DFT results

- Ni6PtPdCo6Fe2 in I-42m: PW91 computed band-gap energy 0.00 eV
- Cs2NaBr3 in P-3m1, (11-20) surface, 4.7 Å film: HSE06@PBE computed band-gap energy 5.16 eV
- fluorite-type strontium difluoride: LAK computed band-gap energy 7.37 eV
- (11-20)-oriented In2CS surface in R3m, film thickness 7.6 Å: GGA-PBEsol computed band-gap energy 0.59 eV
- ZnO in P42/mnm, (100) surface, 8.3 Å film: GGA-PBE computed band-gap energy 1.16 eV [measured: bulk ZnO (hexagonal): band gap = 3.3 eV (298 K, direct, approximate)]
- indium gallium sulfide (InGaS3) in Cc, (010)-oriented surface, film thickness 13.3 Å: HSE06@PBE computed band-gap energy 2.58 eV [measured: bulk InGaS3 (P61): band gap = 2.73 eV (imaging spectroscopic ellipsometry)]
- yttrium (Y), (0001)-oriented film, thickness ~11 Å, Hf replacing the outermost Y atoms: GGA-PBE computed band-gap energy 0.00 eV
- (10-10)-oriented wurtzite SiGe surface in P6_3mc, 10.2-Å-thick slab passivated with hydrogen: GLLB-SC computed band-gap energy 1.35 eV [measured: Si0.5Ge0.5 (alloy, amorphous): optical gap = 1.43 eV (film, hydrogenated a-Si,Ge:H, about 50 at.% Ge, magnetron sputtered, Tauc plot)]